Crystal  Symmetry  Case  Functional  Volume [Å³/atom]  measured
TiNb2TaO8  Pm  +3.6% (010) biaxial strain  DFT (PBE)  12.3  -
As  Pm-3m  -  DFT (PBE)  20.4  As (R-3m): volume 21.33 Å³/atom (78 K, diffraction)
α-quartz SiO2  -  -0.75% (11-20) biaxial strain  non-SCC DFTB (tight binding)  12.1  unstrained SiO2 (P3121): volume 12.58 Å³/atom (diffraction)
YLuO3  P3m1  +1% biaxial strain in the (11-20) plane  DFT (PBE)  13.4  -
NaLaZr2O6  P4/mmm  -  DFT (PBE)  14.2  -
Rb2AgYCl6  Fm-3m  -  r2SCAN meta-GGA  30.0  -
InP3O9  Cc  +0.8% (001) biaxial strain  SevenNet-0 (machine-learned potential)  14.1  unstrained InP3O9 (Cc): volume 13.12 Å³/atom (diffraction)
HfZr3O8  Pm  +2.4% (001) biaxial strain  DFT (PBEsol)  12.0  -
MgLi2SiO4  P-3m1  -  DFT (PBE)  11.1  MgLi2SiO4 (P21/c): volume 10.51 Å³/atom (diffraction)
half-Heusler ScAuSn  F-43m  -  DFT (PBE)  23.0  volume 22.04 Å³/atom (diffraction)
InSbSeTe2  R3m  +1.5% uniaxial strain along [1-100]  DFT-LDA  28.5  -
AuSbAsCl  P3m1  -  DFT-LDA  21.8  -
MgZnGe2O6  R3  +2.4% uniaxial strain parallel to [11-20]  DFT (PBEsol)  10.0  -
RhAuBi4  I422  -  DFT (PBE)  25.9  -
TiTaC  Imma  +2.25% (001) biaxial strain  PET-OMAD-S (machine-learned potential)  13.4  -
MnFe2Ni3  Pmma  +0.75% uniaxial strain parallel to [001]  DFT (PBE)  11.4  -
Mn3Zn2Al  P4/mmm  -  DFT (PBE)  13.5  -
AuCuSn2  P-3m1  -  PET-OMat-S (machine-learned potential)  21.6  -
SeMoS6  P4/mmm  pressure: 4 GPa  vdW-DF-C09  25.7  -
Fe2IrNi5  I4/mmm  pressure: 8 GPa  DFT (PBE)  11.3  -
AsCl3  P2_12_12_1  -  r2SCAN+D3(BJ)  27.6  -
Na  Im-3m  at 6 GPa  DFT (PBE)  25.5  Na (Im-3m) at ambient pressure: volume 39.49 Å³/atom (293 K, diffraction)
InAlPSb  R3m  -  DFT (PBE)  28.0  -
In3P2As  P3m1  +2% (0001) biaxial strain  PBE+D3  27.7  -
Cd4Hg4Te7Se  P3m1  +0.8% biaxial strain in the (10-10) plane  Stillinger-Weber (force field)  33.3  -
MgMnSe2  P-4m2  -  DFT-LDA  24.0  -
Na3LiO2  Pn-3m  -  r2SCAN meta-GGA  12.6  -
gray Se  -  -  r2SCAN+D3(BJ)  27.0  volume 27.10 Å³/atom (diffraction)
Cu  Fm-3m  -  DFT (PBE)  12.0  volume 11.83 Å³/atom (diffraction)
ZrC  P6_3/mmc  pressure: 10 GPa  PET-OMat-S (machine-learned potential)  12.6  ZrC (Fm-3m) at ambient pressure: volume 12.98 Å³/atom (298 K, diffraction)
ZrNbN2  P4/mmm  -  DFT (PBEsol)  11.1  -
InAlO3  R3m  -0.8% uniaxial strain parallel to [0001]  DFT-LDA  10.6  -